Computed values

Crystal; Space group; System; Theory; Remark; Result; experimental value
WMoSSe3; P3m1; under uniaxial strain of +3% in the [0001] direction, other dimensions fixed; rev-vdW-DF2; -; "directionally averaged hole effective mass (harmonic mean) 1.029 m_0; strain energy 2.059 meV per atom; uniaxial stress (tension positive) 1.153 GPa"; -
ordered AlP0.5As0.5; R3m; -; PBE+D4; -; electron effective mass 0.31 m_0; -
ordered PbS0.5Se0.5; Amm2; -; r²SCAN; -; calculated smallest direct gap 1.297 eV; PbS0.5Se0.5 (alloy, Fm-3m): band gap = 0.33 eV (300 K)
ordered W0.5Mo0.5O2; Cm; 4.5 GPa; r²SCAN; doubtful; electron effective mass 0.64 m_0; -
NiSi2; Fm-3m; +1.2% biaxial strain in the (001) plane; LDA; -; lowest optical phonon frequency at Γ (imaginary shown as negative) 305.4 1/cm; -
rock-salt SnAs; Fm-3m; -; GGA-PBEsol; -; average volume per atom 23.3 Å³ per atom; -
Ru2CaBaO6; I-42m; -; r²SCAN; -; "density ρ 6.430 g cm⁻³; average nearest-neighbour interatomic distance 2.111 Å; a-axis lattice constant 5.538 Å; c lattice constant 8.010 Å; average Ba-site bond length (8 nearest neighbors) 2.722 Å"; -
ordered InP0.5Sb0.5; P-4m2; -; LDA; -; formation energy per atom -0.12 eV/atom; -
ordered In0.6Al0.4As; Cm; +0.75% (001) biaxial strain; SevenNet-0 (machine-learned potential); -; "strain energy 0.747 meV per atom; average in-plane stress (σxx + σyy)/2 (tensile > 0) 0.588 GPa"; -
GeSi2; I-4m2; -1% (001) biaxial strain; GGA-PBEsol; -; average volume per atom 20.7 Å³ per atom; -
ScGaN2; R-3m; -; SevenNet-0 (machine-learned potential); -; formation energy per atom -0.99 eV/atom; -
InBSb2; P3m1; -; LAK; doubtful: it includes the strain energy of another functional's geometry; formation energy per atom 0.40 eV/atom; -
TaS; P63/mmc; -; r²SCAN; -; "density ρ 11.53 g cm⁻³; average nearest-neighbour interatomic distance 2.516 Å; a-axis lattice constant 3.249 Å; c lattice constant 6.708 Å; average Ta-site bond length (6 nearest neighbors) 2.516 Å"; TaS (phase not stated): density = 9.2 g/cm³
Mg4HfTiO8; C2/m; -; GGA-PBE; -; calculated band-gap energy 2.99 eV; -
In2Ga2AlN5; Imm2; -1% biaxial strain in the (001) plane; GFN1-xTB (tight binding); -; "strain energy 1.070 meV per atom; average in-plane stress (σxx + σyy)/2 (tensile > 0) -1.206 GPa"; -
Ti2Mo2CN; Imm2; +0.8% biaxial strain in the (100) plane; GGA-PBEsol; -; calculated band-gap energy 0.00 eV; -
ordered Sc0.5In0.5N; C2/m; -; PET-OMAD-S (machine-learned potential); -; bulk modulus B0 181 GPa; -
spinel Fe2GeO4; -; -; GGA-PBEsol; -; average volume per atom 10.4 Å³ per atom; volume = 10.63 Å³/atom (diffraction)
Ru3Sr2BaO9; P4/mmm; -0.5% (100) biaxial strain; MACE-MPA-0 (machine-learned potential); -; average volume per atom 12.8 Å³ per atom; -
Fe3Mn; P4/mmm; -; MEAM (force field); -; lowest optical phonon frequency at Γ (imaginary shown as negative) 194.4 1/cm; -
MoSe2; -; 2D sheet, strained +2% along both in-plane axes; GGA-PBEsol; -; IP 5.46 eV; -
Mg2Cd2SeTe3; Cm; +0.8% uniaxial strain along [001]; HSE06@PBE; -; calculated band-gap energy 1.94 eV; -
NbTaAg2O6; R3; +1.5% (0001) biaxial strain; GGA-PBEsol; -; "strain energy 3.712 meV per atom; average in-plane stress (σxx + σyy)/2 (tensile > 0) 3.356 GPa"; -
PdPtSi2; P21/m; -; optB88-vdW; -; formation energy per atom -0.53 eV/atom; -
MgMnO3; R-3; -; GGA-PBE; -; maximum spin magnetic moment on a single atom 2.379 Bohr magnetons; ordered moment = 2.527 μB (for Mn, 3 K, powder neutron diffraction)
In3GaP4; P-43m; -1.2% uniaxial strain along [110]; GW (G0W0 from PBE); -; calculated smallest direct gap 1.348 eV; In0.75Ga0.25P (P63mc): band gap = 1.6 eV (nanostructure, 10 K, photoluminescence assigned to band-to-band emission)
FeTm3B5C2; Cmcm; -; GGA-PBE; -; average volume per atom 11.0 Å³ per atom; -
NbLi7O6; R3; -; GGA-PBE; -; calculated band-gap energy 3.84 eV; -
SnVSe2S2; P3m1; -3% strain applied along the [1-100] axis; PBE+D3(BJ); -; "electronic DOS in a window of about ±0.2 eV centered on the Fermi energy 0.327 states/eV per atom; spin polarization near EF 73.63 %; maximum spin magnetic moment on a single atom 1.163 Bohr magnetons; strain energy 5.701 meV per atom; uniaxial stress (tension positive) -2.869 GPa"; -
SnZr4Hf3; Pmm2; -; GGA-PBE; -; "a-axis lattice constant 3.230 Å; lattice parameter b 10.20 Å; c lattice constant 5.537 Å; density ρ 9.274 g cm⁻³; average nearest-neighbour interatomic distance 3.133 Å"; -
Ti2ZrPb3O9; P4/mmm; -; GGA-PBEsol; -; formation energy per atom -2.43 eV/atom; -
Al5InN2As4; Pmm2; -; GGA-PBEsol; -; electronic DOS in a window of about ±0.4 eV centered on the Fermi energy 0.051 states/eV per atom; -